| crystal | space group | case | theory | remark | result | measured |
|---|---|---|---|---|---|---|
| hexagonal Gd2O3 | P-3m1 | -3.6% biaxial strain in the (10-10) plane, other dimensions held | PET-OMat-S (machine-learned potential) | - | energy relative to the unstrained cell 35.90 meV/atom; mean in-plane stress, positive in tension -11.88 GPa | - |
| CaTlO₆I | #149 | - | GAM | - | static dielectric constant 12.0 | - |
| In₃GaAsSb₃ | #160 | - | PET-MAD-S 1.6 (machine-learned potential) | - | bulk modulus 46 GPa | - |
| Cd6Si2N | Fm-3m | - | BLYP | doubtful: it includes the strain energy of another functional's geometry | formation energy 0.48 eV/atom | - |
| VCo₃Al₂ | #123 | uniaxially strained by -1.2% along [001] | PET-OMat-S (machine-learned potential) | - | energy relative to the unstrained cell 0.668 meV/atom; uniaxial stress, positive in tension -1.586 GPa | - |
| Ru3PdAl4 | Pmmm | - | r²SCAN | - | formation energy -0.84 eV/atom | - |
| ScNi₄Ga | #216 | - | HSE06 | - | formation energy -0.38 eV/atom | - |
| FeCoNi2 | P4/mmm | -2% biaxial strain in the (001) plane | HSE06 | - | density of states within about 0.2 eV of the Fermi level 0.315 states/eV per atom; spin polarisation near the Fermi level -46.77 %; largest spin moment on one atom 3.339 μB; energy relative to the unstrained cell 6.041 meV/atom; mean in-plane stress, positive in tension -4.476 GPa | - |
| MgTe | #225 | - | MS-PBEl | - | formation energy -0.86 eV/atom | MgTe (P63mc): formation enthalpy = -208 kJ/mol (powder, tabulated experimental enthalpy) |
| GaAl₅P₃As₃ | #25 | - | SCAN0 | - | calculated band gap 2.70 eV | - |
| Fe2InPb | Imm2 | - | PET-OMat-S (machine-learned potential) | - | volume 18.9 Å³/atom | - |
| Sc2RuIn | P4/mmm | at 1 GPa | PET-OMAD-S (machine-learned potential) | - | lowest optical phonon at the zone centre (negative if imaginary) 114.7 cm⁻¹ | - |